Volume, by material and method

U3Co7B2 (P63/mmc)
- calculated, DFT-r2SCAN: 12.26 Å³/atom
- lab: 12.48 Å³/atom (diffraction)

Ca2P2O7·H2O (P21/c)
- calculated, DFT-r2SCAN: 11.6 Å³/atom
- lab: 12.40 Å³/atom (180 K, diffraction)

Mg3Hg (R32)
- calculated, DFT-r2SCAN: 21.6 Å³/atom
- lab: 21.68 Å³/atom (diffraction)

NdRu2Si2 (I4/mmm)
- calculated, DFT-r2SCAN: 17.28 Å³/atom
- calculated, DFT-PBE: 17.46 Å³/atom
- lab: 17.12 Å³/atom (diffraction)
- lab: 17.00 Å³/atom (diffraction)

C4H12O3Si (P21/c)
- calculated, r²SCAN+rVV10: 8.62 Å³/atom
- lab: 9.08 Å³/atom (100 K, diffraction)

K2NaCrF6 (Fm-3m)
- calculated, DFT-PBE: 14.83 Å³/atom
- calculated, DFT-PBEsol: 14.05 Å³/atom
- calculated, DFT-HSE06: 14.37 Å³/atom
- lab: 14.17 Å³/atom (293 K, diffraction)

Tl2PtCl6 (Fm-3m)
- calculated, DFT-PBEsol: 25.34 Å³/atom
- calculated, DFT-r2SCAN: 26.5 Å³/atom
- calculated, DFT-PBE: 28.44 Å³/atom
- lab: 25.79 Å³/atom (diffraction)

Na3VSi4O11·H2O (P-1)
- calculated, r²SCAN+U: 11.82 Å³/atom
- lab: 11.95 Å³/atom (diffraction)

C3H9Al3NO14P3 (Cc)
- calculated, r²SCAN+rVV10: 10.34 Å³/atom
- lab: 10.52 Å³/atom (diffraction)

C4H7ON (P-1)
- calculated, r²SCAN+rVV10: 7.74 Å³/atom
- lab: 8.64 Å³/atom (296 K, diffraction)

BiTe (Fm-3m)
- calculated, DFT-r2SCAN: 33.83 Å³/atom
- calculated, DFT-HSE06: 33.1 Å³/atom
- calculated, DFT-PBE: 34.41 Å³/atom
- lab: 33.85 Å³/atom (diffraction)

stringhamite (CaCuSiO4·H2O)
- calculated, DFT-r2SCAN: 10.5 Å³/atom
- calculated, r²SCAN+U: 10.51 Å³/atom
- lab: 10.56 Å³/atom (diffraction)

Tl2CdSnTe4 (I-42m)
- calculated, MACE-MPA-0 (machine-learned potential): 35.22 Å³/atom
- calculated, DFT-r2SCAN: 33.99 Å³/atom
- calculated, DFT-PBE: 34.51 Å³/atom
- lab: 32.02 Å³/atom (175 K, diffraction)

C6H12CaO12Zn (C2/c)
- calculated, r²SCAN+rVV10: 8.88 Å³/atom
- lab: 9.42 Å³/atom (292 K, diffraction)

perovskite LiEuH3
- calculated, DFT-HSE06: 10.56 Å³/atom
- calculated, DFT-PBE: 10.27 Å³/atom
- calculated, DFT-r2SCAN: 10.29 Å³/atom
- lab: 10.87 Å³/atom (diffraction)

CuSe3Br (Pmna)
- calculated, DFT (LDA): 23.05 Å³/atom
- calculated, DFT-r2SCAN: 26.45 Å³/atom
- calculated, PBE0: 26.84 Å³/atom
- lab: 24.80 Å³/atom (diffraction)